DFT results

Compound	Space group	Theory	Average volume per atom [Å³ per atom]	observed
Y3LuS3O4	Amm2	GGA-PBEsol	16	-
Zn2In2GaGe	P1, triclinic	r²SCAN	20	-
TaNb2W2Mo	Cmmm, orthorhombic	PET-OMat-S (machine-learned potential)	17	-
HfPt4S4Se6	Cm	r2SCAN+D3(BJ)	22	-
Ta	Im-3m	r²SCAN	18	volume 18.06 Å³/atom (diffraction)
chromium antimony trisulfide	Pnma, orthorhombic	r²SCAN	21	-
NbF4	I4/mmm	rVV10	13	-
Sc2AlSi2	P4/mbm	r²SCAN	17	-
tetragonal magnesium difluoride	-	PET-MAD-S 1.6 (machine-learned potential)	11	volume 10.88 Å³/atom (diffraction)
ordered SnS0.5Se1.5	Cm, monoclinic	HSE06+D3	26	-
Y3Au3Ag3In2Ga	Imm2, orthorhombic	HSE	21	-
Ba2Y2AgAuTe6	Amm2, orthorhombic	GGA-PBEsol	31	-